First-principles data

1. Ga2Al5As7 (C2), +1.5% biaxial strain in the (100) plane: GGA-PBEsol d$_{max}$ from Ga to its first coordination shell 2.486 angstrom, out-of-plane strain normal to (100) -1.315 %
2. GaAlP2 (R3m): GFN1-xTB (tight binding) lowest zone-center optical phonon frequency (negative if imaginary) 82.42 cm^-1
3. Cd$_2$WGeO$_6$ (R3, #146): PBE+rVV10L (remark: doubtful: it includes the strain energy of another functional's geometry) formation energy from the elements -1.52 eV atom⁻¹
4. ReMoO6 (P4212): MACE-MPA-0 (machine-learned potential) volume per atom 13.9 Å³/atom
5. MgScTe2I (P2/m): GGA-PBE (remark: doubtful: the gap is so narrow that the bands may be inverted) electron band mass 0.57 m_0
6. ScGa$_2$AlN$_4$ (Cmmm, #65), in the ScIn$_2$AlN$_4$ lattice: GGA-PBEsol average nearest-neighbor distance ⟨d$_{NN}$⟩ 2.193 angstrom, average Ga-site bond length (6 nearest neighbors) 2.244 angstrom
7. Heusler LiAg$_2$Sn: GGA-PBE volume per atom 18.7 Å³/atom [measured: volume = 17.90 Å³/atom (293 K, diffraction)]
8. arsenopyrite FeAsS: GGA-PBE (remark: doubtful) directional harmonic mean hole mass ⟨1/m$_h$*⟩⁻¹ 1.770 m_0
9. Rb$_2$Te (P6$_3$/mmc, #194), at p = 4.5 GPa: PET-MAD-S 1.6 (machine-learned potential) (remark: without LO-TO splitting) highest-frequency Γ mode without LO–TO splitting 141 cm^-1
10. Na4Eu2SnAs4 (Cc): PBE+U volume per atom 28.6 Å³/atom
11. SeS2 (C2), P1 order with 67% unlike pairs: HSEsol calculated electronic band gap 2.11 eV
12. Cd2MgSe3 (P3m1), +1.5% uniaxial strain along [1-100]: GGA-PBE directional harmonic mean hole mass ⟨1/m$_h$*⟩⁻¹ 0.263 m_0, σ (uniaxial, tension positive) 0.665 GPa
13. ZrTi3Si4 (P21/m), +2.25% uniaxial strain along [010], other dimensions held: GGA-PBEsol (remark: doubtful: the average over energy may be far from the value at the Fermi level itself, and can even change the other way) density of electronic states g(E) within roughly 0.4 eV on either side of the Fermi level 0.396 states/eV per atom
14. Ti$_6$VC$_2$N$_5$ (R3m, #160): PET-OMat-S (machine-learned potential) VRH shear modulus G 164.6 GPa, Young's modulus E in the Hill approximation 409.0 GPa, C$_{11}$ 476.6 GPa, C$_{12}$ 153.5 GPa, C$_{13}$ 164.9 GPa, C$_{33}$ 461.8 GPa
15. Ti$_3$C$_2$Ge MAX phase: r²SCAN+D3(BJ) volume per atom 12.1 Å³/atom
16. CaVAsO$_6$ (Cm, #8), (001) biaxial strain, ε = -0.5%: r²SCAN (remark: doubtful) electron band mass 4.52 m_0
17. 4H-Ag, sheared by +3% between the [0001] and [11$\bar{2}$0] axes: SCC-DFTB (tight binding) calculated electronic band gap 0.00 eV [measured: unstrained Ag (phase not stated): band gap = 0 eV (a metal, no gap)]
18. TaNb$_4$N$_5$ (Amm2, #38), (001) biaxial strain, ε = -0.8%: PET-MAD-S 1.6 (machine-learned potential) volume per atom 10.8 Å³/atom
19. Cd$_2$MnZnTe$_4$ (Cm, #8), uniaxially strained by +3% along [100]: GGA-PBEsol volume per atom 31.9 Å³/atom
20. GeSiO$_4$ (C2, #5), uniaxially strained by +1.5% along [001]: GGA-PBEsol (remark: doubtful) directional harmonic mean hole mass ⟨1/m$_h$*⟩⁻¹ 3.355 m_0
21. HfPtSe$_4$ (P2/m, #10), (100) biaxial strain, ε = +3%: PET-OMat-S+D3(BJ) (machine-learned potential) volume per atom 23.2 Å³/atom
22. hexagonal β-CuCNS: PET-MAD-S 1.6 (machine-learned potential) lowest zone-center optical phonon frequency (negative if imaginary) 31.25 cm^-1
23. Pt$_4$GeSi$_3$ (Pm, #6), uniaxially strained by -0.8% along [010]: rSCAN density of electronic states g(E) within roughly 0.2 eV on either side of the Fermi level 0.231 states/eV per atom
24. ilmenite NaSbO3 (R-3), -0.5% biaxial strain in the (0001) plane: GGA-PBEsol lowest zone-center optical phonon frequency (negative if imaginary) 151.4 cm^-1, mean clamped-ion dielectric constant 3.288, orientationally averaged refractive index in the long-wavelength limit 1.813, extraordinary minus ordinary refractive index -0.221 [measured: unstrained NaSbO3 (R-3): refractive index = 1.75 (powder, commercial grade, about 95% pure), size of the birefringence = 0.21 (at 589 nm, optically negative, rotary compensator)]
25. Cd$_3$PAs (Cmme, #67): PET-MAD-S 1.6 (machine-learned potential) lowest zone-center optical phonon frequency (negative if imaginary) -59.15 cm^-1
26. Mg$_3$Cd$_4$SeTe$_6$ (Cm, #8), (001) biaxial strain, ε = -1%: PBEsol+D3 calculated min. direct gap 1.414 eV
27. CaCdAsI (Pmm2, #25), in the CaMgAsI lattice: GGA-PBE (remark: doubtful) directional harmonic mean hole mass ⟨1/m$_h$*⟩⁻¹ 1.735 m_0
28. cubic PbTiO$_3$ (Pm$\bar{3}$m, #221), at p = 7.5 GPa: HSE06 calculated electronic band gap 2.71 eV
29. Ba2NF (P-3m1), +1.5% biaxial strain in the (0001) plane: GGA-PBEsol directional harmonic mean hole mass ⟨1/m$_h$*⟩⁻¹ 2.097 m_0, strain-induced change in total energy 2.746 meV per atom, mean in-plane normal stress in the tension-positive convention 1.828 GPa
30. NiPS$_3$ (C2/m, #12), (001) biaxial strain, ε = -0.75%: r²SCAN+rVV10 maximum atom-resolved spin moment 1.403 μ_B [measured: unstrained NiPS3 (C2/m): ordered moment = 1.05 μB (for Ni, by neutron diffraction)]
31. PbSi$_3$C$_3$Sn (P3m1, #156): GGA-PBE density of electronic states g(E) within roughly 0.2 eV on either side of the Fermi level 0.214 states/eV per atom
32. LiInO$_2$ (I4$_1$/amd, #141), uniaxially strained by +2% along [001]: r²SCAN lowest zone-center optical phonon frequency (negative if imaginary) 120.0 cm^-1